compound  symmetry  case  method  remark  theoretical band gap [eV]  expt.
La4Ni5PtMn2Si8  I-42m, No. 121  -  HSE  -  0.0  -
ordered Mg0.5Cd0.5S  Pna21, No. 33  -  HSE12  -  3.7  -
HfTiTe2  P-62m  -  HSE  -  0.0  -
V3Mo  -  slab cut parallel to the (100) plane, around 9 Å thick, {100} surface in the parent cubic setting, substitutional Nb on the outermost V sites  r²SCAN  -  0.0  -
LiCl2  P-1  -  HISS  -  5.0  -
NiBiSe  P213, No. 198  (001)-oriented surface, 6.1 Å thick  HSE  -  0.5  -
MgHf2Ni2  P4/mbm, No. 127  -  r²SCAN+rVV10  -  0.0  -
LaNiRuGe2  I-4m2, No. 119  -  HSE  -  0.0  -
PdGe3P2  P1  -  HISS  -  0.0  -
Zr3CAs  Cmcm, No. 63  (110)-oriented surface, 6.6 Å thick  HSE  -  0.0  -
ordered Sn0.5Ge0.25Si0.25  P-3m1, No. 164  -  HSE  -  0.0  -
IrRh4  R-3m  (10-11) surface, 4.6 Å film  r²SCAN  -  0.0  -
thorium nitride iodide  P4/nmm, No. 129  ultrathin sheet, 3-layer-thick film  rev-vdW-DF2  -  2.7  -
digallium pentatelluride  Cmc21, No. 36  ultrathin sheet, 2-layer-thick film  HSE12s  -  1.3  Ga2Te5 (I4/m): smallest direct gap = 1.36 eV (film, optical absorption corrected for scattering)
ordered Cd0.8Hg0.2S0.6Te0.4  Cm, No. 8  (010)-oriented surface, 8.6 Å thick  HISS  -  2.5  -
Ga2S3  I41md  -  HSE  -  3.8  Ga2S3 (Cc): band gap = 3.4 eV
ScFeSi  P-62m, No. 189  -  PBEsol+DMFT  -  0.0  -
SbAs3Ag4Se8  R-3m, No. 166  -  LDA  -  0.0  -
NbFeGe  Pnma, No. 62  (001)-oriented surface, 10.5 Å thick  r²SCAN  -  0.0  -
CaBi2O4  C2/m, No. 12  (001)-oriented surface, 18.3 Å thick  LDA  -  1.9  -
ordered Mg0.25Zn0.75Rh  R-3m, No. 166  (11-20)-oriented surface, 6.4 Å thick  N12  -  0.0  -
CrRu2  C2/m, No. 12  (001)-oriented surface, 12.0 Å thick  r²SCAN  doubtful  0.0  -
YB  Cmcm, No. 63  (100)-oriented surface, 8.8 Å thick  HISS  -  0.0  -
Sc3As2S  -  slab cut parallel to the (10-10) plane, around 10 Å thick, {211} surface in the parent cubic setting, substitutional Bi on the outermost Sc sites  EV93  -  0.0  -